{"formula": "HfNbC2", "sg": "P-6m2, No. 187", "xc": "r2SCAN", "E_form [eV per atom]": -0.78}
{"formula": "InGaAsSb", "sg": "R3m", "case": "under +1.5% of biaxial strain in the (0001) plane (on the ordered crystal's own axes)", "xc": "PBEsol", "mean density of states in a window of roughly ±0.4 eV centred on EF [states/eV per atom]": 0.107}
{"formula": "GaAl", "sg": "C2/m, No. 12", "case": "(100) facet, 9.5 Å thick", "xc": "LDA", "remark": "doubtful", "mean density of states in a window of roughly ±0.2 eV centred on EF [states/eV per atom]": 0.447}
{"formula": "B2NP", "sg": "R3m, No. 160", "case": "(11-20) facet, 4.4 Å thick", "xc": "vdW-DF2", "remark": "doubtful: it includes the strain energy of another functional's geometry", "surface energy γ [J/m²]": 0.83}
{"formula": "Bi2Sb2SeTe5", "sg": "P2/m, No. 10", "xc": "LDA", "theoretical band gap [eV]": 0.00}
{"formula": "rock-salt ZrN", "sg": "Fm-3m", "xc": "PBE", "mean density of states in a window of roughly ±0.4 eV centred on EF [states/eV per atom]": 0.333}
{"formula": "InGaAl2O6", "sg": "Cm, No. 8", "xc": "PBE+D3", "remark": "doubtful: it includes the strain energy of another functional's geometry", "ΔE_mix vs. Cm GaAlO3 and Cm InAlO3 [meV atom⁻¹]": 65.78}
{"formula": "LaNiC2", "sg": "Amm2", "experimental value": "a = 3.96, b = 4.564, c = 6.203 Å (orthorhombic Amm2, powder XRD, on the paper's own axes)", "xc": "PBE", "a-axis lattice constant [Å]": 3.991, "cell parameter along the b axis [Å]": 4.572, "cell length c [Å]": 6.142, "volumetric mass density [g/cm^3]": 6.568, "average nearest-neighbor distance ⟨dNN⟩ [Å]": 1.878, "shortest interatomic distance d_min [Å]": 1.363}
{"formula": "KNaBiNbO6", "sg": "F-43m, No. 216", "xc": "r2SCAN", "volumetric mass density [g/cm^3]": 5.729, "average nearest-neighbor distance ⟨dNN⟩ [Å]": 2.163, "a-axis lattice constant [Å]": 8.110, "mean nearest-neighbour (NN) distance of potassium for a coordination number of 12 [Å]": 2.868, "mean nearest-neighbour (NN) distance of sodium for a coordination number of 12 [Å]": 2.868}
{"formula": "HfGe2SiO8", "sg": "P2, No. 3", "case": "neutral V_Ge (site 2 of 2), calculated in a cell of 24 atoms", "xc": "PBE", "mean outward NN displacement Δr around the defect [Å]": 0.155, "maximum host-atom displacement [Å]": 0.261}
{"formula": "Be3Ni", "sg": "I4/mmm, No. 139", "case": "(100) facet, 4.7 Å thick", "xc": "PBE", "work function [eV]": 4.63}
{"formula": "RuFe", "sg": "Pm-3m", "case": "(110) surface, 4.2 Å film", "xc": "PBE", "average nearest-neighbor distance ⟨dNN⟩ [Å]": 2.526, "z_max − z_min of the slab's atomic positions [Å]": 2.454, "shortest interatomic distance d_min [Å]": 2.526}